{"formula": "BaCuSn", "sg": "No. 187", "xc": "LDA", "DOS near E_F (about ±0.2 eV) [states/eV per atom]": 0.839, "mean carrier speed at the Fermi energy [10⁵ m/s]": 3.641}
{"formula": "LiYTe2", "sg": "P4/mmm", "xc": "TPSS", "atomic volume [Å³/atom]": 28.4}
{"formula": "TaO", "sg": "No. 129", "case": "on the lattice of VO", "xc": "PBEsol", "⟨d_NN⟩ [Å]": 2.019, "Ta-site bond length averaged over the 6 nearest neighbours [Å]": 2.111}
{"formula": "PbB2Se4", "sg": "No. 97", "xc": "r2SCAN", "formation energy per atom [eV per atom]": -0.31}
{"formula": "ScCd2BiO6", "sg": "No. 146", "xc": "PBEsol", "atomic volume [Å³/atom]": 12.9}
{"formula": "Cs2LiInCl6", "sg": "No. 164", "case": "-0.75% uniaxial strain along [1-100]", "xc": "PBEsol", "remark": "without LO-TO splitting", "highest phonon wavenumber at q = 0 (without LO–TO splitting) [1/cm]": 341, "experiment": "unstrained Cs2LiInCl6 (R-3m): highest zone-centre phonon = 321 cm⁻¹ (powder, Raman)"}
{"formula": "BaO", "sg": "No. 194", "xc": "PBEsol", "remark": "without LO-TO splitting", "highest phonon wavenumber at q = 0 (without LO–TO splitting) [1/cm]": 253, "experiment": "BaO (Fm-3m): highest zone-centre phonon = 146 cm⁻¹ (infrared TO mode)"}
{"formula": "ScTi", "sg": "No. 51", "xc": "PBEsol", "calculated energy band gap [eV]": 0.00}
{"formula": "CsCl-type MnPd", "xc": "mBEEF", "remark": "not the ground state; doubtful", "mean carrier speed at the Fermi energy [10⁵ m/s]": 5.366}
{"formula": "cubic CaFeO3", "xc": "HSE12", "wavenumber of the lowest-lying optical phonon at the Brillouin zone centre (negative if imaginary) [1/cm]": 110.8}
{"formula": "HgZn2SeTe2", "sg": "No. 44", "case": "+1% uniaxial strain along [010]", "xc": "BEEF-vdW", "remark": "doubtful: the gap is so narrow that the bands may be crossed or inverted", "calculated energy band gap [eV]": 0.03}
{"formula": "Li2InGaSe4", "sg": "No. 82", "case": "+3% uniaxial strain along [001]", "xc": "HSE06", "calculated energy band gap [eV]": 2.83}